Calculated properties

* Ru7Co (space group Pmmm, #47): LDA total magnetic moment per atom 0.00 μ_B/atom
* scheelite ZrGeO4, -1.2% biaxial strain parallel to (110): PBEsol c-axis length 10.41 Å, ρ_calc 6.138 g cm⁻³, nearest-neighbor distance averaged over all atoms 1.835 Å, minimum first-shell distance around O 1.775 Å, d_max from O to its first coordination shell 1.781 Å, lattice strain Δd/d0 of the (110) planes 1.129 %; vs experiment: unstrained ZrGeO4 (I41/a): a = 4.866, c = 10.55 Å (diffraction)
* BaPbZr2O6 (space group P4/mmm, #123), under 3 GPa: PBEsol length of lattice vector a 4.144 Å, c-axis length 8.282 Å, ρ_calc 7.274 g cm⁻³, nearest-neighbor distance averaged over all atoms 2.238 Å, minimum first-shell distance around O 2.049 Å, d_max from O to its first coordination shell 2.092 Å
* RuNiGe2 (space group P21, #4), +1.5% biaxial strain parallel to (010): PBE average volume per atom 14.0 Å³/atom